Computed values

PW91 run on SiGa [I-4m2] finished: electronic density of states near the Fermi level (within about 0.2 eV) = 0.455 states/eV per atom, Fermi velocity averaged over the Fermi surface = 11.19 10⁵ m/s
GGA-PBEsol run on ZrPtSiP [P4/nmm] finished: electronic density of states near the Fermi level (within about 0.2 eV) = 0.424 states/eV per atom
rSCAN run on rock-salt ZrN finished: electronic density of states near the Fermi level (within about 0.2 eV) = 0.323 states/eV per atom, Fermi velocity averaged over the Fermi surface = 10.49 10⁵ m/s, modulus of rigidity (Hill average) = 159.8 GPa, aggregate Young's modulus Y (VRH) = 399.5 GPa, single-crystal elastic constant C11 = 566.2 GPa, single-crystal elastic constant C12 = 116.0 GPa [experiment: shear modulus = 159 GPa (NaCl type), Young's modulus = 510 GPa (fcc), C11 = 471 GPa (295 K, neutron scattering), C12 = 88 GPa (rock salt)]
GGA-PBEsol run on RuFeCS, isolated sheet finished: electronic density of states near the Fermi level (within about 0.2 eV) = 0.910 states/eV per atom, spin polarisation near the Fermi level = -14.66 %, max. atomic spin moment m_s = 0.612 Bohr magnetons
GGA-PBEsol run on SrLaFeTiO6 [F-43m] finished: electronic density of states near the Fermi level (within about 0.2 eV) = 0.391 states/eV per atom, spin polarisation near the Fermi level = -99.99 %, max. atomic spin moment m_s = 0.932 Bohr magnetons
GGA-PBE run on Co2PtSi6 [P-3m1] finished: electronic density of states near the Fermi level (within about 0.2 eV) = 0.258 states/eV per atom
GGA-PBE run on CuBSe2 [P3m1] finished: electronic density of states near the Fermi level (within about 0.2 eV) = 0.259 states/eV per atom, Fermi velocity averaged over the Fermi surface = 3.527 10⁵ m/s
GGA-PBEsol run on NbTi3Si4 [Pm] finished: electronic density of states near the Fermi level (within about 0.2 eV) = 0.481 states/eV per atom
r²SCAN run on LiPdGa2 [Fm-3m] finished: electronic density of states near the Fermi level (within about 0.2 eV) = 0.211 states/eV per atom, Fermi velocity averaged over the Fermi surface = 11.29 10⁵ m/s
GGA-PBE run on BaCaRu2O6 [I-42m], at the lattice parameters of SrCaRu2O6 finished: electronic density of states near the Fermi level (within about 0.2 eV) = 0.448 states/eV per atom, spin polarisation near the Fermi level = -36.34 %, max. atomic spin moment m_s = 1.276 Bohr magnetons
TPSS run on TaVCSi [R3m] finished: electronic density of states near the Fermi level (within about 0.2 eV) = 0.898 states/eV per atom
GGA-PBE run on MgZnCu [Imma] finished: electronic density of states near the Fermi level (within about 0.2 eV) = 0.243 states/eV per atom
GGA-PBEsol run on fcc La (remark: doubtful) finished: electronic density of states near the Fermi level (within about 0.2 eV) = 1.879 states/eV per atom
GGA-PBEsol run on SrCaTa2O6 [Imm2], -1.2% biaxial strain in the (001) plane finished: electronic density of states near the Fermi level (within about 0.2 eV) = 0.273 states/eV per atom, E_strained − E_unstrained = 3.285 meV per atom, ⟨σ_∥⟩ (tension positive) = -3.249 GPa
r²SCAN run on Mn2AlB2 MAB phase [Cmmm], under uniaxial strain of +2.4% in the [100] direction finished: electronic density of states near the Fermi level (within about 0.2 eV) = 0.756 states/eV per atom, spin polarisation near the Fermi level = -39.11 %, max. atomic spin moment m_s = 2.298 Bohr magnetons [experiment: unstrained Mn2AlB2 (Cmmm): ordered moment = 0.71 μB (for Mn, at 1.6 K, by neutron diffraction)]
GGA-PBE run on WFe2Al [Fm-3m] (remark: not the ground state) finished: electronic density of states near the Fermi level (within about 0.2 eV) = 0.794 states/eV per atom, Fermi velocity averaged over the Fermi surface = 1.831 10⁵ m/s, spin polarisation near the Fermi level = 89.76 %, max. atomic spin moment m_s = 0.533 Bohr magnetons